When MgCdZn2Be4Te8 (P-4) (start: r²SCAN, carriers: holes) is calculated with G0W0 from r²SCAN, the hole mass m_h at the G_0W_0 level (min. over directions) is 0.55 mₑ, the hole mass m_h at the G_0W_0 level (max. over directions) is 0.56 mₑ, the assured hole density-of-states effective mass (G0W0) is 0.87 mₑ, the p-type Fermi surface complexity factor N_v*K* from G0W0 is 2.0 and the assured hole complexity factor (G0W0) is 2.0. We ran PBE0 on orthorhombic F₃₂LiPa₄Tl₁₁ (#44) and found that its theoretical band-gap energy is 5.3 eV. We ran r2SCAN on hexagonal LuNiSi (#194) and found that its E_form is -0.8 eV atom⁻¹. When rhombohedral Bi₃InSe₆ (#160) is calculated with HSE06+D3, the theoretical band-gap energy is 0.8 eV. In experiments on Bi1.5In0.5Se3 (alloy, R-3m), the band gap is 0.6 eV (film, optical). When monoclinic CdH₂O₄Pt (#12) is calculated with r2SCAN, the bulk modulus is 110 GPa. We ran r2SCAN on NaSc3Ga4Zr2N10 (R3m) and found that its average volume per atom is 12 Å³/atom. We ran the study of a defect (r²SCAN, against HSE06's band edges) on interstitial H (Hᵢ) in gallium mononitride and found that its defect formation energy for a midgap Fermi level, minimized over the allowed atomic chemical potentials is 1.91 eV. When CsCl-type rhodium aluminide is calculated with r2SCAN, the formation energy of the most stable exchange antisite pair is 4.33 eV. We ran r²SCAN+rVV10 on tetragonal Al₈Bi₂Mg₄Te₁₃ (#82) and found that its shear elastic modulus is 18 GPa and its Young's modulus is 44 GPa. When the (001) facet of tetragonal Bi₂OS₂ (#129) is calculated with r²SCAN+rVV10, the surface formation energy is 0.3 J/m2. We ran r2SCAN on orthorhombic Au₉Ca₂SnZn₂ (#21) and found that its average volume per atom is 19 Å³/atom. When monoclinic Ba₂CsO₆Re (#14) is calculated with r2SCAN, the mass density is 6.29 g cm⁻³, the ΔE vs. competing phases is 40 meV per atom and the cohesive energy per atom is 5.34 eV atom⁻¹. We ran r2SCAN on the (001) surface of Ba2SiS4 (Pnma) and found that its E_vac − E_VBM is 4.7 eV. We ran HSE06 on Lu3As5O12 (R3) and found that its theoretical minimum vertical gap between the valence and conduction bands is 4.99 eV, its theoretical band gap with SOC is 4.97 eV, its mass density is 6.33 g cm⁻³ and its ΔE vs. competing phases is 30 meV per atom. We ran the study of doping limits (r²SCAN, against HSE06's band edges) on Si2O3S2 (C2/c) and found that its p-type Fermi level limit above E_v is -0.72 eV. We ran r²SCAN+rVV10 on the (230) facet of orthorhombic Al₃InSb₄ (#31) and found that its surface formation energy is 0.6 J/m2.